First-principles data

DFT (LDA) gives F8 Mg1 Y2 [C2/m, No. 12] (under uniaxial strain of +1.5% in the [010] direction) a V/N of 12 Å³ per atom.
r²SCAN+SOC predicts that C1 N1 Nb2 Ti6 [Fm-3m, No. 225] has a V/N of 15 Å³ per atom.
rev-vdW-DF2 gives HfZr3I8 [R3m] a calculated VBM–CBM gap of 0.5 eV.
DFT-PBEsol predicts that As1 Bi1 P1 Sb1 Ti4 [P2/m, No. 10] has a Debye temperature from elastic constants of 352.3 K.
PET-OMat-S (machine-learned potential) predicts that B19 TiPd [Pmma, No. 51] has a softest optical mode frequency at q = 0 (negative if unstable) of 87.60 cm^-1.
DFT-r2SCAN predicts that Fe2 Ge1 Mn4 Si1 [P-4m2, No. 115] (P = 16 GPa) (remark: doubtful) has a near-Fermi-level density of states (DOS, window half-width ≈ 0.2 eV) of 0.330 states/eV per atom, an electron spin polarization in an energy window around E_F of 97.50 % and a largest local magnetic moment (spin contribution) of 2.871 μ_B.
DFT-r2SCAN predicts that O2 Rb1 Sc1 [P6_3/mmc, No. 194] (P = 4.5 GPa) has a softest optical mode frequency at q = 0 (negative if unstable) of 76.34 cm^-1.
DFT-r2SCAN predicts that Cu1 In3 Ni1 [P3m1, No. 156] has a formation energy of -0.1 eV/atom.
optPBE-vdW gives B1 Hf3 In1 [Pm-3m, No. 221] a V/N of 20 Å³ per atom.
In the lab, TiO2 (C2/m) shows a highest zone-centre phonon of 857 cm⁻¹ (nanostructure, Raman spectroscopy). DFT-PBEsol gives TiO2(B) [C2/m, No. 12] (ε = +1% along [010], all other strain components zero) (remark: without LO-TO splitting) a top zone-centre optical mode of 826 cm^-1.
MACE-MPA-0 (machine-learned potential) gives C1 Hf3 N3 Ru1 [Pm-3m, No. 221] a softest optical mode frequency at q = 0 (negative if unstable) of -87.87 cm^-1.
DFT (LDA) predicts that Cu2CdSnSSe3 [Cm] (+2% uniaxial strain along [010]) has an energy relative to the unstrained structure of 1.951 meV per atom and a longitudinal stress in uniaxial tension (+) or compression (−) of 1.465 GPa.
DFT-r2SCAN predicts that B1 Br2 Cs1 Mg1 O3 Zn1 [R3, No. 146] has a static dielectric constant κ of 5.
Experiment gives InN (wurtzite, P63mc) a Debye temperature of 660 K (calorimetric, calorimetry). DFT-r2SCAN predicts that InN [F-43m] has a Poisson's ratio ν_H in the Hill approximation of 0.325, a polycrystalline P-wave velocity of 5.588 km/s, a shear sound speed (polycrystalline) of 2.843 km/s and a Debye temperature from elastic constants of 379.1 K.
Measurements on In1 K1 S2 (C2/c) find a volume of 27.91 Å³/atom (diffraction). TPSS gives In1 K1 S2 [I-4m2, No. 119] a V/N of 27 Å³ per atom.
DD-r²SCANH+SOC gives Be1 Mg3 S2 Se1 Te1 [Cm, No. 8] (under uniaxial strain of +1.6% in the [010] direction) a calculated VBM–CBM gap of 4.2 eV.
DFT-PBEsol predicts that Ca2Mg2Au4AlGa [C222] (-3% biaxial strain in the (010) plane) has a softest optical mode frequency at q = 0 (negative if unstable) of 29.45 cm^-1.
TM gives ScHf2Rh3 [P4/mmm] a V/N of 17 Å³ per atom.
DFT-PBEsol gives BaSr3Co2Pd2N2 [Fmmm] a shear sound speed (polycrystalline) of 2.405 km/s and a Debye temperature from elastic constants of 293.5 K.
DFT-r2SCAN gives Cs1 I2 In1 [C2/c, No. 15] a V/N of 52 Å³ per atom.
DFT-r2SCAN predicts that YCoF6 [R-3] has a magnetization M of 0.5 Bohr magnetons per atom.
DFT-HSE06 predicts that As1 N3 Nb2 Ta2 [Pmm2, No. 25] ((001) in-plane biaxial strain of +0.8%) has a V/N of 12 Å³ per atom.
DFT (LDA) gives Ca1 Y1 Zn1 [Cm, No. 8] a calculated VBM–CBM gap of 0.0 eV.
DFT-PBEsol predicts that dhcp Pd has a softest optical mode frequency at q = 0 (negative if unstable) of 56.62 cm^-1.
DFT-r2SCAN gives Ge1 Pd1 Pt1 [F-43m, No. 216] a calculated VBM–CBM gap of 0.0 eV.
LDA+U gives Mg1 Mo1 O6 Ra1 Sr1 [F-43m, No. 216] a relative permittivity ε_r (electronic contribution, averaged over directions) of 4.756, a long-wavelength index of refraction (isotropic average) of 2.181 and a birefringence Δn (n_e − n_o) of 0.000.
DFT-r2SCAN gives As1 B2 Ga2 P1 Sb2 [C2, No. 5] a harmonic average of the effective mass of holes over crystal directions of 0.165 m0, a maximum zone-centre vibrational frequency of the computational cell of 624.5 cm^-1 and a ΔH_mix relative to GaBPSb (I212121) and GaBAsSb (I212121) of -3.262 meV per atom.
DFT-r2SCAN gives Cu2 Ir2 Pd1 [R-3m, No. 166] a length of lattice vector a of 2.700 angstrom, a unit-cell edge length c of 31.94 angstrom, a density of 15.27 g/cm^3 and an average nearest-neighbour interatomic distance of 2.629 angstrom.
DFT-r2SCAN gives CaBi2S2O2 [Cm] a static dielectric constant κ of 22.
DFT-PBEsol gives Al1 Mo1 Rh2 [I4/mmm, No. 139] a near-Fermi-level density of states (DOS, window half-width ≈ 0.2 eV) of 0.947 states/eV per atom, an average Fermi velocity of 2.633 10⁵ m/s, an electron spin polarization in an energy window around E_F of -1.96 %, a Voigt–Reuss–Hill shear modulus of 73.29 GPa, a polycrystalline Young's modulus (Hill) of 200.0 GPa and a C11 of 288.9 GPa.
r²SCAN-L predicts that KBaSb [F-43m] has a V/N of 46 Å³ per atom.
Experimentally, unstrained ZnS (zincblende, F-43m) has a band gap of 3.66 eV (300 K). GW (G0W0@r²SCAN) predicts that zinc-blende ZnS [F-43m, No. 216] ((110) in-plane biaxial strain of -0.8%) has a calculated minimum direct band gap of 3.609 eV.